full-Heusler TaRu2Al by LDA => volume 14.1 Å³/atom
cubic zirconium vanadium oxide Zr3VO8 in Pm-3m by r²SCAN => volume 10.5 Å³/atom
orthorhombic Ta-Zn compound TaZn2 in Cmmm by PBEsol => volume 15.0 Å³/atom
trigonal Al2PAs in P3m1, ε_biax = -2% in the (0001) plane by LDA => volume 20.5 Å³/atom
Ag2SeS in R-3m by PBE+D3 => volume 19.0 Å³/atom
orthorhombic TaNbAsP in Pmm2, ε_biax = -0.75% in the (001) plane by MACE-MPA-0 (machine-learned potential) => volume 16.4 Å³/atom
orthorhombic In5P2As3 in Imm2, ε_biax = +1.5% in the (010) plane by r²SCAN => volume 27.9 Å³/atom
cubic Te in Pm-3m by revTPSS => volume 31.9 Å³/atom; vs experiment: Te (P3121): volume = 33.99 Å³/atom (diffraction)
orthorhombic hafnium tin sulfide HfSnS4 in Cmmm by PBEsol => volume 22.5 Å³/atom
CoSb3 skutterudite by optB88-vdW => volume 24.6 Å³/atom; vs experiment: volume = 23.69 Å³/atom (diffraction)
trigonal Pb6S5Se in P-3m1, ε_biax = +1.5% in the (0001) plane by PBE => volume 28.0 Å³/atom
monoclinic LiYO2, ε_biax = -1.2% in the (001) plane by PBE => volume 13.0 Å³/atom; vs experiment: unstrained LiYO2 (P21/c): volume = 12.87 Å³/atom (diffraction)